First-principles data

crystal & symmetry & case & functional & remark & result & measured \\
\hline
α-calcium difluoride & - & - & DFT (PBEsol) & - & theoretical band-gap energy 7.20 eV & band gap 12.0 eV \\
ordered Cd0.5Zn0.5Te & R3m & external pressure of 0.5 GPa & DFT (PBE) & without LO-TO splitting & top zone-centre optical mode 167 cm^-1 & - \\
pyrite-type ruthenium diselenide & - & external pressure of 6 GPa & MACE-MPA-0 (machine-learned potential) & - & volume 17.6 Å³/atom & RuSe2 (Pa-3) at ambient pressure: volume 17.41 Å³/atom (diffraction) \\
Ga3Al5N3As5 & Cm & +1% equibiaxial strain in (100) & PET-OMat-S (machine-learned potential) & - & total energy per atom referenced to zero strain 1.624 meV/atom; average in-plane stress (tensile positive) 1.347 GPa & - \\